Simulation summary

Crystal; Space group; System; Functional; Remark; Result; experiment
InAl₂Sb₃; P3m1; (112̄0) surface plane, film thickness 4.5 Å; GGA-PBE; -; "average nearest-neighbor distance 2.676 angstrom; slab thickness d between the centres of the outermost atoms 3.118 angstrom; shortest interatomic distance 2.639 angstrom"; -
Mg₈S₆TeSe; Pm; -; PBE0@PBE; -; calculated energy band gap 3.63 eV; -
BeHg2Zn; P21; (001) surface, 18.8 Å film; PW91; -; E_vac − EF 4.49 eV; -
Nb₃AsP₂; Imm2; point defect Pb_As (site 2 of 2), 25% Pb-doped; GGA-PBE; -; electronic density of states near the Fermi level (within about 0.4 eV) 0.361 states/eV per atom; -
FeCl₂; R3̄m; atomically thin sheet, number of layers: 3; rev-vdW-DF2; -; "electronic density of states near the Fermi level (within about 0.2 eV) 0.802 states/eV per atom; spin polarisation near the Fermi level -100 %; maximum local spin moment 3.498 μB"; -
GeGa₂Sb₂Te₇; P3m1; point defect Te_Sb⁰ (site 2 of 2), 36-atom host supercell; r2SCAN+rVV10; -; electronic density of states near the Fermi level (within about 0.4 eV) 0.328 states/eV per atom; -
ordered TaAs₁.₅P₀.₅; Cm; -; r²SCAN; doubtful: it includes the strain energy of another functional's geometry; E_form -0.57 eV atom⁻¹; -
W₂MoSi₄Ge₂; C2; (001) surface plane, film thickness 20.1 Å; PET-OMat-S (machine-learned potential); -; specific surface energy 1.21 J/m2; -
Hf₄CN; Cmmm; -; PET-OMat-S (machine-learned potential); -; E_form -0.98 eV atom⁻¹; -
α-Si₃N₄; -; point defect Nᵢ⁰, 28-atom host supercell; GGA-PBE; -; "cell spin magnetic moment 1 μB; maximum local spin moment 0.187 μB"; -
LaNiBN; P4/nmm; (001) surface plane, film thickness 22.1 Å; DFT-LDA; -; E_vac − EF 2.53 eV; -
wurtzite GaSb; -; (112̄0) surface plane, film thickness 6.5 Å; SevenNet-l3i5 (machine-learned potential); -; specific surface energy 0.35 J/m2; -
TiNbGe2; Cmmm; (100) surface, 5.4 Å film; DFT-LDA; doubtful: it includes the strain energy of another functional's geometry; specific surface energy 2.14 J/m2; -
CaH4CdO4; -; neutral H vacancy (site 1 of 2) in a sheet, 20-atom cell, from the pure elements; PET-OMat-S (machine-learned potential); -; ΔEf 3.09 eV; -
TiSiO₄; P2/c; point defect N_O (next to 2 Si and 1 Ti), 12.5% N-doped; vdW-DF-cx; -; "cell spin magnetic moment 1 μB; maximum local spin moment 0.659 μB"; -
ordered Sc₀.₅Al₀.₅N; R3̄m; point defect Zr_Sc, +2% equibiaxial strain in (0001) ∥ cubic {111}, replacing 1 in every 8; DFT-LDA; -; "calculated largest energy gap near the Fermi level 0.235 eV; calculated HOMO-LUMO gap 0.000 eV"; -
Li₄Ag₂PbBi; R3m; point defect In_Li (next to 4 Ag and 4 Li), substituted fraction x = 1/16; GGA-PBEsol; -; electronic density of states near the Fermi level (within about 0.4 eV) 0.191 states/eV per atom; -
YScN₂; P4/mmm; (110) surface plane, film thickness 9.5 Å; DFT-LDA; doubtful: it includes the strain energy of another functional's geometry; specific surface energy 1.20 J/m2; -
ordered Mg₀.₅Zn₀.₅O; P3m1; point defect Mn_Zn, substituted fraction x = 1/9; GGA-PBE; -; "cell spin magnetic moment 5.001 μB; maximum local spin moment 4.341 μB"; -
Al₆N₅P; P3m1; point defect v_Al⁰ (site 1 of 6), 36-atom simulation cell, with respect to the elemental phases; GGA-PBEsol; -; ΔEf 5.91 eV; -
InSb-I; -; point defect Se_Sb, substituted fraction x = 1/16; GGA-PBEsol; -; calculated HOMO-LUMO gap 0.000 eV; -
Sb₂Se₂Te; R3m; -; r2SCAN+D3(BJ); -; "unit-cell parameter a 4.111 angstrom; cell parameter along the c axis 29.53 angstrom"; a = 4.112, c = 29.495 Å (diffraction)
TaSi₃C₂Ge₂; Cm; -; GGA-PBEsol; -; "unit-cell parameter a 9.909 angstrom; b-axis lattice constant 2.997 angstrom; cell parameter along the c axis 7.702 angstrom"; -
ordered GeS₀.₂₅Se₀.₇₅; Pm; -; rVV10; -; E_form -0.30 eV atom⁻¹; -
CaMoO4; -; (001) film, about 8 Å thick; DFT-LDA; -; E_vac − E_CBM 4.46 eV; -
Rb₂MoAgCl₆; Fm3̄m; point defect Mo_Cl⁰, 30-atom host supercell; vdW-DF-C09; doubtful; "cell spin magnetic moment 8 μB; maximum local spin moment 2.546 μB"; -
TaNbCN; R3m; (112̄0) surface plane, film thickness 7.8 Å; MACE-MPA-0 (machine-learned potential); -; specific surface energy 2.24 J/m2; -
Si₂CGe; P3m1; point defect Cuᵢ⁰, 32-atom simulation cell, with respect to the elemental phases; optB88-vdW; doubtful: it includes the strain energy of another functional's geometry; ΔEf 2.56 eV; -
Co2HfSi2; I4/mmm; (100) surface, 5.5 Å film; SCAN; doubtful: it includes the strain energy of another functional's geometry; specific surface energy 2.88 J/m2; -
tetragonal Sr₂MgWO₆; -; (100) surface plane, film thickness 5.5 Å; r²SCAN; -; specific surface energy 1.26 J/m2; -
rock-salt RbH; Fm-3m; (110) surface, 6.3 Å film; r2SCAN+rVV10; doubtful: it includes the strain energy of another functional's geometry; specific surface energy 0.35 J/m2; -
cuprite-type Au₂O; -; point defect v_O⁰, Au-rich limit, 24-atom supercell; optB88-vdW; -; ΔEf 0.33 eV; -